Calculated properties

Task: estimate the r2SCAN meta-GGA result for a (010)-oriented In3PSb2 surface (#8) (20.1 Å slab).
Answer: computed smallest direct gap 0.551 eV

Task: estimate the HISS result for a (100)-oriented strontium peroxide surface (#71) (10.5 Å slab).
Answer: computed smallest direct gap 4.094 eV

Q: What does DFT (PBEsol) give for a (0001)-oriented hexagonal YH3O3 surface (#176) (3.5 Å slab)?
A: The computed smallest direct gap is 4.514 eV.

Q: What does optPBE-vdW give for the (001) surface of Zr3Al2O (zirconium aluminum oxide) (#213) (5.5 Å slab) (remark: doubtful: the gap is so narrow that the bands may be crossed or inverted)?
A: The computed smallest direct gap is 0.090 eV.

Task: estimate the HSE06 hybrid DFT result for the (10-10) surface of CaBi (P63/mmc) (4.2 Å film) (remark: doubtful).
Answer: computed smallest direct gap 0.793 eV

Task: estimate the DFT-LDA result for the (11-20) surface of Pb2SnSTe2 (P-3m1) (4.4 Å film).
Answer: computed smallest direct gap 1.155 eV

Task: estimate the HSE06+D3 result for a free-standing 2D crystal of ordered In0.5Ga0.5S0.75Se0.25 (#8) (thickness of 2 layers).
Answer: computed smallest direct gap 2.442 eV

Task: estimate the N12-SX result for the (100) surface of YAgSSe (P21) (12.5 Å film).
Answer: computed smallest direct gap 2.485 eV

Q: What does HSE06 hybrid DFT give for a (110)-oriented gallium tantalate surface (#12) (7.2 Å slab)?
A: The computed smallest direct gap is 5.530 eV.

Task: estimate the DFT-LDA result for AgCd2AlSe4 (silver cadmium aluminum selenide) (#121).
Answer: computed smallest direct gap 0.552 eV

Task: estimate the HSE06+D3 result for a free-standing 2D crystal of MgSb2F8 (#12) (1 ML).
Answer: computed smallest direct gap 6.679 eV and hole mass (harmonic mean over directions) 3.766 m_e

Task: estimate the r2SCAN meta-GGA result for the (110) surface of BaMgH4 (barium magnesium hydride) (#63) (11.8 Å slab).
Answer: computed smallest direct gap 2.693 eV

Task: estimate the HSE06 hybrid DFT result for a (10-10)-oriented InAl2P2As surface (#186) (3.5 Å slab).
Answer: computed smallest direct gap 2.665 eV

Task: estimate the HSE06 hybrid DFT result for the (110) surface of Rb2HgO2 (I4/mmm) (11.6 Å film).
Answer: computed smallest direct gap 3.490 eV

Q: What does HSE06 hybrid DFT give for the (100) surface of Lu2TlF7 (lutetium thallium fluoride) (#65) (10.3 Å slab)?
A: The computed smallest direct gap is 6.686 eV.

Task: estimate the HSE03 result for the (001) surface of Ba3SnCl2 (barium tin chloride) (#71) (13.7 Å slab).
Answer: computed smallest direct gap 0.395 eV

Q: What does HSE12s give for ScAg2InO4 (scandium silver indium oxide) (#164)?
A: The computed smallest direct gap is 3.457 eV.

Task: estimate the r2SCAN+D4 result for the (101) surface of BaIn2Te4 (barium indium telluride) (#125) (8.1 Å slab).
Answer: computed smallest direct gap 1.455 eV

Q: What does DFT (PBEsol) give for the (11-20) surface of Y2SSeH2 (P-3m1) (3.8 Å film)?
A: The computed smallest direct gap is 1.463 eV.

Task: estimate the HSE12s result for Ce2N2Se (#164).
Answer: computed smallest direct gap 2.087 eV

Task: estimate the HISS result for Ca2CdAsBi (Cmc21).
Answer: computed smallest direct gap 1.099 eV

Task: estimate the DFT (PBEsol) result for a (111)-oriented thallium hexachloroplatinate surface (#225) (16.8 Å slab).
Answer: computed smallest direct gap 1.538 eV

Task: estimate the HSE06 hybrid DFT result for the (10-11) surface of ZrBr2 (R-3) (14.5 Å film).
Answer: computed smallest direct gap 0.722 eV

Q: What does sX-LDA give for BaI2O6 (#15)?
A: The computed smallest direct gap is 4.928 eV.

Task: estimate the DFT-LDA result for the (001) surface of In2S2Se (C2/c) (11.9 Å film).
Answer: computed smallest direct gap 0.942 eV

Q: What does HSE06 hybrid DFT give for a (100)-oriented ordered Cd0.5Zn0.5S surface (#115) (9.8 Å slab)?
A: The computed smallest direct gap is 2.830 eV.

Q: What does r2SCAN meta-GGA give for a free-standing 2D crystal of ordered MoSe0.5Te1.5 (#10) (thickness of 4 layers)?
A: The computed smallest direct gap is 1.105 eV.

Task: estimate the HSE12 result for a (100)-oriented ordered Zr0.5Ti0.5O2 surface (#113) (4.7 Å slab).
Answer: computed smallest direct gap 5.848 eV
Experiment gives bulk Zr0.5Ti0.5O2 (alloy, Pbcn) a band gap of 3.65 eV (diffuse reflectance at room temperature).

Q: What does HSE06 hybrid DFT give for MgSn5Te6 (magnesium tin telluride) (#12)?
A: The computed smallest direct gap is 0.665 eV and the hole mass (harmonic mean over directions) is 0.127 m_e.

Task: estimate the HSE06 hybrid DFT result for the (100) surface of CaSnS2 (calcium tin sulfide) (#129) (8.1 Å slab).
Answer: computed smallest direct gap 2.059 eV

Task: estimate the HSE06 hybrid DFT result for a (110)-oriented silver(III) oxide surface (#43) (16.2 Å slab).
Answer: computed smallest direct gap 0.951 eV

Task: estimate the r2SCAN meta-GGA result for a (11-20)-oriented LaOH surface (#166) (6.0 Å slab).
Answer: computed smallest direct gap 3.115 eV